PBE+U run on Gd3TiCo (C2/m) finished: unit-cell parameter a = 14.02 Å, lattice parameter b = 3.708 Å, unit cell dimension c = 10.46 Å, cell angle beta (conventional cell) = 111.2 °
DFT (PBE) run on TiVSi4 (F222), at 6 GPa finished: unit-cell parameter a = 4.636 Å, lattice parameter b = 8.007 Å, unit cell dimension c = 8.383 Å, D_calc = 4.507 g/cm3, mean nearest-neighbor separation = 2.477 Å, minimum first-shell distance around Ti = 2.494 Å
r2SCAN meta-GGA run on ScTaO4 (Cmc21) finished: unit-cell parameter a = 3.734 Å, lattice parameter b = 15.64 Å, unit cell dimension c = 5.219 Å, D_calc = 6.317 g/cm3, mean nearest-neighbor separation = 1.957 Å, minimum first-shell distance around Sc = 2.076 Å
r2SCAN meta-GGA run on GeSiCSn (Cm), at 10 GPa finished: unit-cell parameter a = 12.74 Å, lattice parameter b = 3.042 Å, unit cell dimension c = 6.904 Å, D_calc = 5.876 g/cm3, mean nearest-neighbor separation = 2.049 Å, minimum first-shell distance around Ge = 2.337 Å
DFT (PBE) run on MnFePtCo (P4mm) finished: unit-cell parameter a = 2.894 Å, unit cell dimension c = 6.305 Å, D_calc = 11.47 g/cm3, mean nearest-neighbor separation = 2.528 Å
DFT (PBEsol) run on β′-AgZn finished: unit-cell parameter a = 3.115 Å, D_calc = 9.520 g/cm3, mean nearest-neighbor separation = 2.698 Å, minimum first-shell distance around Ag = 2.698 Å, longest Ag–X distance (X = first-shell neighbor) = 2.698 Å; vs observed: a = 3.16 Å (β', cP2)
DFT (PBE) run on Si3Ge2Sn (P3m1) finished: unit-cell parameter a = 4.063 Å, unit cell dimension c = 10.02 Å, D_calc = 4.034 g/cm3, mean nearest-neighbor separation = 2.456 Å
DFT (PBE) run on ordered GeS0.2Te0.8 (I4/mmm), at 1.5 GPa finished: unit-cell parameter a = 4.151 Å, unit cell dimension c = 29.20 Å, D_calc = 5.978 g/cm3, mean nearest-neighbor separation = 2.831 Å, ⟨d_NN⟩ (Ge site, 6-fold coordination) = 2.934 Å
DFT (PBE) run on Ti4GaAl3 (Pmmm), +0.5% biaxial strain in the (010) plane finished: unit-cell parameter a = 2.839 Å, lattice parameter b = 5.620 Å, unit cell dimension c = 8.128 Å, D_calc = 4.381 g/cm3, mean nearest-neighbor separation = 2.807 Å, minimum first-shell distance around Ga = 2.810 Å
DFT (PBEsol) run on W2MoO9 (Cmmm) finished: unit-cell parameter a = 7.407 Å, lattice parameter b = 12.80 Å, unit cell dimension c = 3.803 Å, D_calc = 5.598 g/cm3, mean nearest-neighbor separation = 1.901 Å, minimum first-shell distance around Mo = 1.897 Å
DFT (PBE) run on KLaSn2O6 (P4/mmm), +2% biaxial strain in the (110) plane finished: unit-cell parameter a = 4.102 Å, unit cell dimension c = 8.407 Å, D_calc = 6.007 g/cm3, mean nearest-neighbor separation = 2.223 Å, minimum first-shell distance around La = 2.737 Å, longest La–X distance (X = first-shell neighbor) = 2.948 Å
DFT (PBEsol) run on SrCaTiMnO6 (Pmmm), -0.75% biaxial strain in the (001) plane finished: unit-cell parameter a = 3.796 Å, lattice parameter b = 5.320 Å, unit cell dimension c = 5.400 Å, D_calc = 4.971 g/cm3, mean nearest-neighbor separation = 2.033 Å, minimum first-shell distance around Ti = 1.898 Å
DFT (PBE) run on rutile MgF2, -1.6% biaxial strain in the (001) plane finished: unit-cell parameter a = 4.609 Å, unit cell dimension c = 3.116 Å, D_calc = 3.125 g/cm3, mean nearest-neighbor separation = 1.979 Å, minimum first-shell distance around Mg = 1.979 Å, longest Mg–X distance (X = first-shell neighbor) = 2.017 Å; vs observed: unstrained MgF2 (P42/mnm): density 3.18 g/cm³ (Irtran-1); unstrained MgF2 (tetragonal, P42/mnm): a = 4.621 Å
DFT (PBEsol) run on GeSi2N4 (Pm), -3% uniaxial strain along [100] finished: unit-cell parameter a = 7.525 Å, lattice parameter b = 2.977 Å, unit cell dimension c = 7.795 Å, D_calc = 4.010 g/cm3, mean nearest-neighbor separation = 1.748 Å, minimum first-shell distance around Ge = 1.791 Å
DFT (PBE) run on Sr2CuWO6 (Fm-3m) finished: unit-cell parameter a = 7.997 Å, D_calc = 6.735 g/cm3, mean nearest-neighbor separation = 2.123 Å
DFT (PBE) run on CoAl (C2/m), +2% biaxial strain in the (010) plane finished: unit-cell parameter a = 8.644 Å, lattice parameter b = 3.804 Å, unit cell dimension c = 5.054 Å, D_calc = 5.727 g/cm3, mean nearest-neighbor separation = 2.429 Å, minimum first-shell distance around Co = 2.408 Å; vs observed: unstrained CoAl (Pm-3m): density 6.04 g/cm³ (given as specific gravity)
DFT (PBEsol) run on ordered Sn0.5Si0.5O2 (Cmmm), -0.5% biaxial strain in the (010) plane finished: unit-cell parameter a = 6.244 Å, lattice parameter b = 6.444 Å, unit cell dimension c = 2.942 Å, D_calc = 5.914 g/cm3, mean nearest-neighbor separation = 1.831 Å, minimum first-shell distance around O = 1.752 Å
DFT (PBEsol) run on rutile TiO2, +0.75% uniaxial strain along [001] finished: unit-cell parameter a = 4.579 Å, unit cell dimension c = 2.961 Å, D_calc = 4.271 g/cm3, mean nearest-neighbor separation = 1.948 Å, minimum first-shell distance around O = 1.948 Å, longest O–X distance (X = first-shell neighbor) = 1.973 Å; vs observed: unstrained TiO2 (rutile, P42/mnm): a = 4.594 Å, density 4.25 g/cm³ (synthetic)
DFT (PBEsol) run on CaTi2Pb2 (P4/nmm), at 2 GPa finished: unit-cell parameter a = 4.375 Å, unit cell dimension c = 12.74 Å, D_calc = 7.495 g/cm3, mean nearest-neighbor separation = 2.882 Å, minimum first-shell distance around Ti = 2.701 Å, longest Ti–X distance (X = first-shell neighbor) = 3.094 Å
PBE+D3(BJ) run on Se (P3121) finished: unit-cell parameter a = 4.059 Å, unit cell dimension c = 5.135 Å, D_calc = 5.368 g/cm3, mean nearest-neighbor separation = 2.445 Å, minimum first-shell distance around Se = 2.445 Å, longest Se–X distance (X = first-shell neighbor) = 2.445 Å; vs observed: a = 4.364, c = 4.959 Å (trigonal A8, 298 K), density 4.81 g/cm³ (hexagonal chains, 298 K)
r2SCAN meta-GGA run on Sc5InN6 (Cmmm), +1% biaxial strain in the (100) plane finished: unit-cell parameter a = 4.509 Å, lattice parameter b = 13.76 Å, unit cell dimension c = 4.581 Å, D_calc = 4.948 g/cm3, mean nearest-neighbor separation = 2.241 Å, minimum first-shell distance around In = 2.255 Å
DFT (PBEsol) run on Li4AuCuSb2 (R3m) finished: unit-cell parameter a = 4.513 Å, unit cell dimension c = 22.08 Å, D_calc = 6.802 g/cm3, mean nearest-neighbor separation = 2.715 Å, minimum first-shell distance around Li = 2.704 Å, longest Li–X distance (X = first-shell neighbor) = 3.249 Å
DFT (PBE) run on K2AuAlI6 (P4/mmm), at 4 GPa finished: unit-cell parameter a = 5.537 Å, unit cell dimension c = 11.24 Å, D_calc = 5.127 g/cm3, mean nearest-neighbor separation = 2.949 Å, minimum first-shell distance around Al = 2.657 Å, longest Al–X distance (X = first-shell neighbor) = 2.768 Å
r2SCAN meta-GGA run on Al2BN3 (P3m1), at 6 GPa finished: unit-cell parameter a = 2.925 Å, unit cell dimension c = 14.19 Å, D_calc = 3.373 g/cm3, mean nearest-neighbor separation = 1.706 Å, minimum first-shell distance around N = 1.509 Å, longest N–X distance (X = first-shell neighbor) = 1.877 Å
DFT (PBE) run on V2MoReS8, 2D form, +1.5% uniaxial strain in its plane, at right angles to a shortest lattice vector finished: unit-cell parameter a = 6.303 Å, lattice parameter b = 11.16 Å, mean nearest-neighbor separation = 2.369 Å, thickness t measured between outermost atomic centres = 3.037 Å, minimum first-shell distance around S = 2.347 Å, longest S–X distance (X = first-shell neighbor) = 2.407 Å
DFT (PBE) run on CdZn2O3 (Cm) finished: unit-cell parameter a = 12.49 Å, lattice parameter b = 3.378 Å, unit cell dimension c = 8.051 Å, D_calc = 5.868 g/cm3, mean nearest-neighbor separation = 2.030 Å, cell angle beta (conventional cell) = 104.0 °
PBE+D3(BJ) run on berndtite (SnS2) (P-3m1), -2% uniaxial strain along [11-20] finished: unit-cell parameter a = 3.665 Å, unit cell dimension c = 5.838 Å, D_calc = 4.526 g/cm3, mean nearest-neighbor separation = 2.569 Å, minimum first-shell distance around Sn = 2.569 Å, longest Sn–X distance (X = first-shell neighbor) = 2.594 Å; vs observed: unstrained SnS2 (1T layered, P-3m1): a = 3.65, c = 5.9 Å; unstrained SnS2 (hexagonal, P-3m1): density 4.5 g/cm³
r2SCAN meta-GGA run on thortveitite-type Y2Si2O7, -2% biaxial strain in the (100) plane finished: unit-cell parameter a = 6.970 Å, lattice parameter b = 8.814 Å, unit cell dimension c = 4.641 Å, D_calc = 4.101 g/cm3, mean nearest-neighbor separation = 1.734 Å, minimum first-shell distance around O = 1.615 Å; vs observed: Y2Si2O7 (C2/m): a = 6.873, b = 8.97, c = 4.718 Å (298 K, on the paper's own axes); unstrained Y2Si2O7 (β, C2/m): density 4.02 g/cm³ (theoretical (X-ray) density)
PBE+U run on Na8MnO6 (P63cm) finished: unit-cell parameter a = 6.344 Å, unit cell dimension c = 12.87 Å
DFT (PBEsol) run on TaNb2CN2 (Immm), -1.5% biaxial strain in the (001) plane finished: unit-cell parameter a = 3.071 Å, lattice parameter b = 4.332 Å, unit cell dimension c = 9.470 Å, D_calc = 10.72 g/cm3, mean nearest-neighbor separation = 2.162 Å, minimum first-shell distance around Ta = 2.166 Å
PBE+D3(BJ) run on Mo3ReS8 (P-6m2), at 1.5 GPa finished: unit-cell parameter a = 3.129 Å, unit cell dimension c = 23.59 Å, D_calc = 6.065 g/cm3, mean nearest-neighbor separation = 2.394 Å, minimum first-shell distance around Re = 2.393 Å, longest Re–X distance (X = first-shell neighbor) = 2.393 Å
PBE+D3(BJ) run on Ta2NbSe2Te4 (Cm), -0.75% uniaxial strain along [001] finished: unit-cell parameter a = 14.13 Å, lattice parameter b = 3.524 Å, unit cell dimension c = 8.919 Å, D_calc = 8.854 g/cm3, mean nearest-neighbor separation = 2.641 Å, minimum first-shell distance around Nb = 2.555 Å